DFT results

CsCl-type LaMg by PBEsol (remark: doubtful) → intrinsic resistivity at 300 K 41.0 μΩ cm
VTiB2 in P4/mmm by MACE-MPA-0 (machine-learned potential) → lowest zone-center optical phonon frequency (negative if imaginary) 197.5 cm-1
AuCu3-type YIn3 in Pm-3m by PBE → D(E) averaged from about 0.2 eV below to about 0.2 eV above EF 0.450 states/eV per atom, average Fermi velocity 7.370 10⁵ m/s
CdZnTe2 in P3m1 by PBEsol → me* 0.07 m0
CsCl-type RuZr by WC → D(E) averaged from about 0.4 eV below to about 0.4 eV above EF 0.378 states/eV per atom
3C-SiC in F-43m by PET-OMAD-S (machine-learned potential) → V/N 10.3 Å^3/atom; vs experiment: volume = 10.35 Å³/atom (diffraction)
Si2P2O in Cmc2_1 by PBEsol → volumetric mass density 2.474 g/cm³, avg. NN distance rNN 1.889 angstrom, length of lattice vector a 10.04 angstrom, b 6.185 angstrom, c-axis lattice parameter 5.802 angstrom, mean bond length between the P site and its 3 nearest neighbours 2.244 angstrom
perovskite ZnKF3 by PET-OMAD-S (machine-learned potential) → longitudinal sound velocity vl (polycrystalline) 5.577 km s⁻¹, speed of sound (shear waves, polycrystal) 3.002 km s⁻¹, ΘD (elastic) 420.9 K; vs experiment: longitudinal speed of sound = 5.733 km/s (cubic perovskite, 295 K, isotropic Hill average of measured single-crystal elastic constants, ultrasonic pulse), transverse speed of sound = 3.121 km/s (perovskite, 295 K, Hill average of measured single-crystal constants, ultrasonic pulse), Debye temperature = 437.3 K (perovskite, 295 K, from elastic constants, Hill average of measured single-crystal constants, ultrasonic pulse)
rock-salt TiN in Fm-3m, +2% uniaxial strain along [111], other dimensions held by PBEsol → avg. NN distance rNN 2.116 angstrom, minimum distance from Ti to its nearest neighbors 2.116 angstrom, maximum distance from Ti to its first-shell neighbors 2.116 angstrom
ordered Na1.75Li0.25Se in P-43m by PBEsol → incompressibility 26 GPa
CdZnSe2 in P-4m2, at 2 GPa by PBEsol (remark: without LO-TO splitting) → highest-frequency Γ mode without LO–TO splitting 217 cm-1
Ta2CuAl5 in P4/mmm by PBEsol → ΔEf -0.20 eV per atom